DFT results

Formula	Space group	Case	Functional	Remark	Volume [Å³/atom]	experimental value
L10 GaTi	P4/mmm, no. 123	ε_biax = +2.4% in the (001) plane	GGA-PBE	-	16.1	-
Nb3TiO8	Immm, no. 71	ε_biax = -3% in the (001) plane	GGA-PBEsol	-	10.8	-
Sn4S7Se	R3m, no. 160	-	PET-OMAD-S (machine-learned potential)	-	23.3	-
Pb2HfTiO6	P4mm	-	PBE+U	-	13.9	-
rock salt strontium monoxide	-	external pressure of 20 GPa	SCAN	-	14.8	SrO (Fm-3m) at ambient pressure: volume = 17.01 Å³/atom (diffraction)
AlCuAgPt	Pmmm, no. 47	external pressure of 3 GPa	EAM (force field)	doubtful: it relaxed to a cell whose proportions differ from the given one's by over 8%	14.3	-
wurtzite gallium mononitride	-	uniaxial [1-100] strain of -1%	Stillinger-Weber (force field)	-	11.4	unstrained GaN (P63mc): volume = 11.52 Å³/atom (diffraction)
Ba2ZrTiO6	Pmm2	at 12 GPa	GGA-PBE	-	13.2	-
β-gallium monoselenide	-	-	LDA	-	23.8	volume = 24.24 Å³/atom (diffraction)
VTaLi2S6	R3, no. 146	-	GGA-PBE	-	18.7	-
PdFe2Ru	P4/mmm, no. 123	ε_biax = +0.75% in the (100) plane	GGA-PBEsol	not the ground state	13.0	-
Al4C2Ge	R3m	at 3 GPa	r²SCAN	-	13.9	-
InBNSb	R3m, no. 160	-	SevenNet-0 (machine-learned potential)	doubtful: it relaxed to a cell whose proportions differ from the given one's by over 8%	17.9	-
K6Si2O7	P21/c, no. 14	ε_biax = +1.5% in the (100) plane	CHGNet 0.3.0+D3(BJ) (machine-learned potential)	-	17.3	unstrained K6Si2O7 (P21/c): volume = 17.05 Å³/atom (diffraction)
MoNb4CN4	R3m, no. 160	external pressure of 7.5 GPa	r²SCAN	-	10.5	-
ZrWO5	Pm	-	CHGNet 0.3.0 (machine-learned potential)	-	14.3	-
LiPtAl2	Fm-3m	-	GGA-PBEsol	-	13.8	volume = 13.44 Å³/atom (diffraction)
molybdenum mononitride	I4/mmm, no. 139	-	rev-vdW-DF2	-	11.6	MoN (P63mc): volume = 10.01 Å³/atom (diffraction)
Ta2Sn	P63/mmc	-	SCAN	-	18.5	-
Nb2ZrHf2N5	R-3m, no. 166	ε_biax = +1% in the (0001) plane	GGA-PBE	-	11.5	-
Bi2SnPb	R3m, no. 160	-	LDA	-	31.1	-
wurtzite zinc monoxide	P63mc, no. 186	-	GGA-PBE	-	12.4	volume = 11.90 Å³/atom (298 K, diffraction)
Pb3Si5	Pmm2, no. 25	ε_biax = +2% in the (001) plane	GGA-PBEsol	-	27.0	-
PbSb2S2Te2	R3m, no. 160	-	rev-vdW-DF2	-	28.1	-
WSO6	P4mm, no. 99	-	GGA-PBE	-	12.7	-
HgCdSTe	P3m1, no. 156	uniaxial [0001] strain of +1.2%	MACE-MPA-0 (machine-learned potential)	-	31.8	-
Al3Ga2P3As2	R3m, no. 160	-	GGA-PBE	-	21.9	-
AlZr2	I4/mcm, no. 140	ε_biax = -0.5% in the (001) plane	GGA-PBEsol	-	20.3	-
Mo3Ru5	R32, no. 155	-	AM05	-	14.4	-
AgMg	R-3m, no. 166	-	GGA-PBEsol	-	18.1	AgMg (Pm-3m): volume = 18.16 Å³/atom (diffraction)
ZrHf3Se8	P2/m, no. 10	ε_biax = +0.75% in the (100) plane	PBE+D3(BJ)	-	24.6	-
Li2Mg3As2Se	P4/mmm	-	PET-OMAD-S (machine-learned potential)	-	18.5	-